DFT results

Np3Ru2Bi (space group P4/mmm) by GGA-PBE => calculated band gap 0.00 eV
Bi$_{3}$Ba$_{2}$ (space group Immm, no. 71) by GGA-PBE => V/N 39.7 Å3/atom; vs lab value: volume 38.43 Å³/atom (293 K, diffraction)
Ni$_{3}$Mn$_{2}$Ge (space group P6$_{3}$/mmc, no. 194) by r2SCAN+rVV10 => E$_{form}$ -0.32 eV/atom
PtTcCl6 (space group C2/m) by r2SCAN+rVV10 => V/N 24.0 Å3/atom